Simulation summary

Formula, Space group, System, Method, Result, measured
cubic perovskite SrFeO3, Pm-3m, "+3% biaxial strain in the (110) plane, other dimensions held", PBEsol, N(E) within ~0.2 eV of E_F 0.226 states/eV per atom; spin polarization near E_F -25.31 %; highest spin magnetic moment among all atomic sites 2.782 μB; total energy per atom referenced to zero strain 24.23 meV atom⁻¹; mean in-plane stress (negative in compression) 11.04 GPa, "unstrained SrFeO3 (cubic perovskite, Pm-3m): ordered moment = 2.96 μB (single crystal, for Fe, 2 K, single-crystal neutron diffraction)"
NbPt3, Pm-3m, -, WC, N(E) within ~0.2 eV of E_F 1.366 states/eV per atom; average electron speed at the Fermi level 2.517 10⁵ m/s, -
CaBaSi4, P-3m1, -, rSCAN, N(E) within ~0.2 eV of E_F 0.215 states/eV per atom, -
CuMoTiHf, P4mm, -, HSE06, N(E) within ~0.2 eV of E_F 0.667 states/eV per atom; average electron speed at the Fermi level 4.431 10⁵ m/s, -
GaCu2Ti, Fm-3m, in the TiCu2Al lattice, r2SCAN, N(E) within ~0.2 eV of E_F 0.394 states/eV per atom; average electron speed at the Fermi level 5.302 10⁵ m/s; Drude plasma energy ħω_p averaged over directions 4.823 eV; orientation-averaged ρλ product 11.59 10⁻¹⁶ Ω m², -
Ga3BN2P2, P3m1, in the Al3BN2P2 lattice, PBEsol, N(E) within ~0.2 eV of E_F 0.060 states/eV per atom, -
AgPd3Ti2, P4mm, -, BEEF-vdW, N(E) within ~0.2 eV of E_F 0.504 states/eV per atom, -
AgBa2, I4/mmm, -, r2SCAN, N(E) within ~0.2 eV of E_F 0.936 states/eV per atom; average electron speed at the Fermi level 3.939 10⁵ m/s; Drude plasma energy ħω_p averaged over directions 3.285 eV; in-plane Drude plasma frequency 3.357 eV; Drude plasma energy ħω_p along the c axis 3.136 eV; orientation-averaged ρλ product 21.01 10⁻¹⁶ Ω m², -
ScPd2Si2, I4/mmm, -, PBEsol, N(E) within ~0.2 eV of E_F 0.562 states/eV per atom; G_Hill 44.48 GPa; VRH-averaged elastic modulus E 121.4 GPa; elastic constant C11 185.8 GPa; elastic constant C12 105.5 GPa; elastic constant C13 139.6 GPa, -
Fe2C, I4/mcm, -, r2SCAN+rVV10, N(E) within ~0.2 eV of E_F 0.677 states/eV per atom; spin polarization near E_F -15.51 %; highest spin magnetic moment among all atomic sites 2.325 μB, -
Ti4GeSi, I422, -, SCAN+rVV10, N(E) within ~0.2 eV of E_F 0.464 states/eV per atom, -
CuPd2Pt, Cmmm, -, HISS, N(E) within ~0.2 eV of E_F 0.614 states/eV per atom; average electron speed at the Fermi level 5.485 10⁵ m/s, -